Calculated properties

compound  space group  case  theory  remark  result  observed
tetragonal Mg₂Ni  I4/mcm  -  MACE-MPA-0 (machine-learned potential)  -  minimum optical phonon frequency ω_min at the Γ point (imaginary modes negative) 50.85 cm^-1  -
rhombohedral Li₂BiNbO₆  R3  -  PET-MAD-S 1.6 (machine-learned potential)  -  minimum optical phonon frequency ω_min at the Γ point (imaginary modes negative) 157.1 cm^-1  -
wurtzite SiC  -  uniaxially strained by +1% along [0001], zero transverse strain  PBE  -  minimum optical phonon frequency ω_min at the Γ point (imaginary modes negative) 257.4 cm^-1; direction-averaged optical dielectric constant 7.117  unstrained SiC (P63mc): electronic permittivity 6.51 (in the basal plane, long-wavelength limit of Cauchy fit to measured indices)
hexagonal ordered W₀.₅Mo₀.₅N  P6₃/mmc  -  PET-OMat-S (machine-learned potential)  -  minimum optical phonon frequency ω_min at the Γ point (imaginary modes negative) 96.81 cm^-1  -
RuAl2  I4/mmm  +0.5% biaxial strain in the (001) plane  PBEsol  -  minimum optical phonon frequency ω_min at the Γ point (imaginary modes negative) 250.6 cm^-1  -
tetragonal Ge  P4₃2₁2  -  CHGNet 0.3.0 (machine-learned potential)  doubtful: it relaxed to a cell whose proportions differ from the given one's by over 8%  minimum optical phonon frequency ω_min at the Γ point (imaginary modes negative) 17.25 cm^-1  -
B2 RuAl  Pm-3m  -1.5% biaxial strain in the (111) plane  PBEsol  -  minimum optical phonon frequency ω_min at the Γ point (imaginary modes negative) 312.3 cm^-1  -
orthorhombic ordered InSb₀.₈As₀.₂  Imm2  -  PET-MAD-S 1.6 (machine-learned potential)  -  minimum optical phonon frequency ω_min at the Γ point (imaginary modes negative) 37.47 cm^-1  -